DFT results

Q: What does MACE-MPA-0+D3(BJ) (machine-learned potential) give for Li₂PdO₂ (#71)?
A: The average volume per atom is 10.4 Å3/atom.
In the lab, it shows a volume of 10.41 Å³/atom (diffraction).

Q: What does r2SCAN+rVV10 give for TaNb₅C₆ (#174)?
A: The DOS within ~0.4 eV of E_F is 0.488 states/eV per atom.

Task: estimate the DFT (PBEsol) result for a Pt(Ni)× center (site 2 of 2) in PtNiCuAl₃ (#139) (24 atoms/cell).
Answer: mean radial displacement of the defect's first coordination shell (positive outward) 0.078 Å and displacement d_max of the most displaced host atom 0.130 Å

Task: estimate the PET-OMat-S (machine-learned potential) result for a (112̄0)-oriented surface of HfMoN₂ (#187) (6.0 Å thick).
Answer: surface energy 1.11 J/m2

Task: estimate the WC result for a (100)-oriented surface of RbO (#71) (6.2 Å thick).
Answer: ionization potential 2.04 eV

Task: estimate the DFT (PBE) result for YNbO₄ (#13).
Answer: average volume per atom 12.4 Å3/atom
Experimentally, YNbO4 (C2/c) has a volume of 12.36 Å³/atom (diffraction).

Q: What does MACE-MPA-0+D3(BJ) (machine-learned potential) give for a Va(In)× center (site 6 of 6) in In₆AlP₂As₅ (#1) (pure-element reservoirs, 28-atom supercell)?
A: The E_f is 2.41 eV.

Task: estimate the r2SCAN+D4 result for LaGa₂ (#191).
Answer: DOS within ~0.4 eV of E_F 0.478 states/eV per atom

Q: What does PBE+D3(BJ) give for a 2D slab of Janus PtSSe (#156) (3-layer stack) (remark: doubtful)?
A: The E_vac − E_F is 5.59 eV.

Q: What does DFT (PBEsol) give for BaTl₂ (#194)?
A: The cell length a is 5.237 Å, the cell parameter along the c axis is 8.319 Å, the ρ_calc is 9.177 g/cc, the mean nearest-neighbor separation is 3.234 Å and the minimum interatomic distance is 3.114 Å.

Q: What does DFT (PBE) give for a (110)-oriented surface of fcc LaH₃ (7.9 Å thick)?
A: The ionization potential is 2.96 eV.

Task: estimate the DFT (PBEsol) result for a (010)-oriented surface of CoNiSi₂ (#26) (11.5 Å thick).
Answer: E_vac − E_F 4.25 eV

Q: What does DFT (PBEsol) give for a (101̄0)-oriented surface of Sn₂CGe (#186) (16.9 Å thick)?
A: The surface energy is 0.45 J/m2.

Q: What does PBE+D3(BJ) give for a sheet of W4As3Te2I3 (Pm) (2 layers)?
A: The cleavage energy E_cl is 0.61 J/m2.

Q: What does DFT (PBE) give for the (0001) surface of hexagonal Gd2O3 (P-3m1) (5.8 Å film)?
A: The total magnetic moment per atom is 2.80 μB per atom.

Q: What does DFT (PBEsol) give for a (112̄0)-oriented surface of PdNiSi₄ (#166) (7.9 Å thick)?
A: The E_vac − E_F is 4.71 eV.